First-principles data

crystal; space group; case; functional; result; experimental value
Gd2SiWO8; I-4; -; PET-OMat-S (machine-learned potential); frequency of the lowest Γ-point optical mode (negative values denote imaginary frequencies) -43.64 cm⁻¹; -
Ta3WC4; C2/c; +1.6% uniaxial strain along [100], other dimensions held; DFT (LDA); "density of electronic states g(E) within roughly 0.4 eV on either side of the Fermi level 0.332 states/eV per atom; strain energy per atom 5.419 meV/atom; uniaxial stress σ (positive in tension) 10.02 GPa"; -
BiSbSeTe₂; -; two-dimensional crystal; DFT-PBE; "mean nearest-neighbour distance 3.033 Å; distance between the outermost atomic planes 7.191 Å; unit cell dimension a 4.277 Å; Bi-site bond length averaged over the 6 nearest neighbours 3.083 Å"; -
tetragonal ClI₂PbTl; P4/mmm, tetragonal; P = 3 GPa; DFT-PBEsol; V/N 37.9 Å^3/atom; -
hafnium selenide HfSe₂; -; two-dimensional crystal; HSEsol; E_vac − E_CBM 4.89 eV; -
NaCl-type BrTl; -; uniaxial strain ε = +1.2% along [001]; DFT-PBEsol; V/N 35.6 Å^3/atom; unstrained BrTl (Pm-3m): volume 31.52 Å³/atom (diffraction)
tetragonal potassium sodium nickel fluoride KNa₂NiF₅; P4/mbm, tetragonal; -; DFT-r2SCAN; maximum local spin moment 1.720 Bohr magnetons; -
rhombohedral gallium oxide Ga₂O₃; R3̄c, rhombohedral; same cell size and shape as Al₂O₃; DFT-PBE; "second-order elastic constant C33 470.8 GPa; second-order elastic constant C44 117.1 GPa"; -
orthorhombic yttrium lutetium zirconium oxide YLuZr₂O₇; Imma, orthorhombic; -; DFT-PBEsol; frequency of the lowest Γ-point optical mode (negative values denote imaginary frequencies) -30.37 cm⁻¹; -
tetragonal hafnium zirconium oxide HfZr₃O₈; P4̄m2, tetragonal; ε_biax = -1.6% in the (001) plane; DFT-HSE06; calculated minimum direct energy gap 5.954 eV; -
orthorhombic calcium cobalt fluoride CaCoF₄; Cmmm, orthorhombic; -; DFT-PBEsol; magnetic moment 0.50 Bohr magnetons per atom; -
Pb3ZnS2Se2; Cm; -; MACE-MPA-0 (machine-learned potential); "GH 5.02 GPa; VRH-averaged elastic modulus E 13.79 GPa; Poisson's ratio from the Hill-averaged bulk and shear moduli 0.372; isotropic aggregate VP 2.075 km s⁻¹; transverse elastic wave velocity in the polycrystal 0.937 km s⁻¹; θD from elastic constants 98.10 K"; -